Computed values

formula  symmetry  case  experiment  theory  remark  result
hexagonal chromium(III) nitride (CrN)  No. 187  -  -  MS2  -  density of states within about 0.2 eV of the Fermi level 0.722 states/eV per atom; mean Fermi velocity 3.373 10⁵ m/s
tetragonal La3Si2  No. 127  -  -  GGA-PBEsol  -  density of states within about 0.2 eV of the Fermi level 1.118 states/eV per atom
hcp Ni  P63/mmc  no spin  -  vdW-DF-cx  doubtful  density of states within about 0.4 eV of the Fermi level 2.295 states/eV per atom
SrCuMnF6  P-31c  -  -  PBE+U  -  lattice constant a 5.509 Å; lattice constant c 10.44 Å
tetragonal ordered Sr0.5Ca0.5AlO3  No. 123  -  -  GGA-PBE  -  calculated band gap 0.00 eV
monoclinic F8InK4Li  No. 12  -  -  GGA-PBE  -  volume 17.6 Å³ per atom
monoclinic HfN6Ti2Zr3  No. 8  +1% (001) biaxial strain, out-of-plane dimension fixed  -  RPBE  -  density of states within about 0.4 eV of the Fermi level 0.384 states/eV per atom
ScFe2  Fd-3m  -  a = 7.039 Å (diffraction)  GGA-PBEsol  -  density 6.444 g/cm³; mean distance to the nearest neighbour 2.565 Å; lattice constant a 6.861 Å; mean distance from the Sc site to its 16 nearest neighbours 2.876 Å